DFT results

According to GGA-PBE, Hf1 La1 O5 Sc1 (C2/c, No. 15) has a mass density of 5.95 g/cm³, an energy above the convex hull of competing phases of 123 meV/atom and a cohesive energy (E_coh) of 7.21 eV per atom. Measurements on Cl6 Cs2 Hf1 (Fm-3m) find an optical gap of 5.6 eV (powder, photoluminescence excitation maximum of the intrinsic 375 nm emission). According to HSE, Cl6 Cs2 Hf1 (Fm-3m, No. 225) has a theoretical energy gap of 5.53 eV. According to r2SCAN+rVV10, Cl1 F1 Fe1 I1 (P42mc, No. 105) has a magnetic moment of 0.00 μ_B/atom. At the r2SCAN+U level, Cr2 Cs1 F6 (C2, No. 5) shows a mass density of 3.54 g/cm³. At the r2SCAN+U+rVV10 level, As1 Cl5 Mg1 Mn3 (P21/m, No. 11) shows a magnetic moment of 0.00 μ_B/atom. According to r2SCAN+rVV10, ordered Hg0.8Cd0.2O (C2, No. 5) has an average sound velocity v_m of 1.51 km s⁻¹, a max. P-wave velocity V_P over all directions of 3.32 km s⁻¹, a lowest elastic wave velocity along any direction of 1.08 km s⁻¹, a characteristic acoustic impedance of the polycrystalline material of 30.0 MRayl and a Cahill–Watson–Pohl κ_L,min at T = 300 K of 0.48 W/mK. According to r²SCAN, Bi1 O6 Se2 Tl1 (P-3m1, No. 164) has a mass density of 4.92 g/cm³, an energy above the convex hull of competing phases of 68 meV/atom and a cohesive energy (E_coh) of 3.58 eV per atom. At the r²SCAN level, ordered Ba1.5Sr0.5Hg (P4/mmm, No. 123) shows a mass density of 5.64 g/cm³ and a cohesive energy (E_coh) of 1.88 eV per atom. At the r²SCAN level, Ti2WAl (Fm-3m) shows a magnetic moment of 0.00 μ_B/atom. Measurements on AlWO4 (C2/m) find a volume of 9.78 Å³/atom (diffraction). At the r2SCAN+rVV10 level, AlWO4 (C2/m) shows an average volume per atom of 9.8 Å^3/atom. At the r²SCAN level, Li1 Nb1 Ta1 (Cmme, No. 67) shows an average volume per atom of 18.5 Å^3/atom. According to r2SCAN+U, Co1 O3 Pt1 (R3c, No. 161) has a ΔH_f of -0.92 eV per atom. At the r²SCAN level, Li2 P2 S6 (Pnnm, No. 58) shows a magnetic moment of 0.00 μ_B/atom. At the r²SCAN level, Ti3V3Sn2 (R32) shows a ΔH_f of -0.22 eV per atom. Experiment gives Li3 Nb1 O4 (C2/m) a volume of 9.39 Å³/atom (20 K, diffraction). At the GGA-PBEsol level, Li3 Nb1 O4 (P2/c, No. 13) (compare: structure) shows a V_0 (PBEsol) of 9.22 Å^3/atom and an E_form at the PBEsol level of -2.476 eV per atom. When Zn0.75Mg0.25S (alloy, P63mc) is measured, the band gap is 3.95 eV (film, 300 K, optical transmission). At the r2SCANh level, MgZn3S4 (I-42m) shows a theoretical direct gap E_g^dir of 3.65 eV, a mass density of 3.56 g/cm³ and an energy above the convex hull of competing phases of 17 meV/atom. According to r²SCAN, Ge2 O3 (R-3c, No. 167) has a mass density of 3.80 g/cm³ and a cohesive energy (E_coh) of 4.76 eV per atom. According to r²SCAN, Na1 P1 Sn1 (P63mc, No. 186) has a ΔH_f of -0.40 eV per atom. According to a learned potential, harmonic, on a structure that the potential relaxed and DFT didn't, Fe2 O4 Sr1 (P-31m, No. 162) has a wavenumber of the lowest-lying q = 0 optical phonon computed with an ML potential (negative for an unstable mode) of -79 1/cm, an ω_max(Γ) (MLIP, no LO-TO splitting) of 849 1/cm, a lowest phonon frequency at cell-doubling wavevectors from a machine-learning potential (negative if imaginary) of -74 1/cm, a most negative phonon frequency (MLIP, 0 if no imaginary modes) of -79 1/cm and a highest phonon frequency from a machine-learned interatomic potential of 867 1/cm. According to r2SCAN+U, Ag2 K2 O7 V2 (C2/m, No. 12) has a ΔH_f of -1.89 eV per atom. At the r2SCAN+U level, rutile-type FeO2 shows a largest site-resolved magnetic moment of 3.28 μB, a magnetization of 0.00 T and an energy gain of the FM state over the most stable alternative spin configuration of -101.2 meV per magnetic atom. According to r²SCAN, Ac2 Mg1 O6 Pb1 (P21/c, No. 14) has a theoretical energy gap of 2.62 eV. At the GGA-PBE level, Al1 Cu2 Li5 (P4mm, No. 99) shows an average volume per atom of 15.9 Å^3/atom. According to r²SCAN, Au1 Fe4 Ni1 Pd2 (P4/mmm, No. 123) has an average volume per atom of 13.4 Å^3/atom. According to r²SCAN, Fe1 Ge1 Ir1 (F-43m, No. 216) has an average volume per atom of 16.1 Å^3/atom. At the r²SCAN level, B1 Mn1 Nb1 (P-62m, No. 189) shows a G-modulus of 196 GPa and a Young's modulus of elasticity of 478 GPa. According to r²SCAN, Ag1 O6 Sc1 Zr2 (P2/m, No. 10) has a magnetic moment of 0.00 μ_B/atom. At the HSE level, Na3 O4 P1 (Fm-3m, No. 225) shows a theoretical direct gap E_g^dir of 3.48 eV. At the r2SCAN+U level, Ni1 O6 Pa2 (P42/mnm, No. 136) shows a ΔH_f of -3.27 eV per atom. At the r2SCAN+U level, Ag1 F8 W1 (P21/m, No. 11) shows a ΔH_f of -2.32 eV per atom. In experiments on O1 V1 (Fm-3m), the volume is 8.74 Å³/atom (diffraction). According to r2SCAN+U, O1 V1 (Cm, No. 8) has an average volume per atom of 10.1 Å^3/atom. According to r²SCAN, C2 N2 Ru1 (P-31m, No. 162) has a magnetic moment of 0.00 μ_B/atom.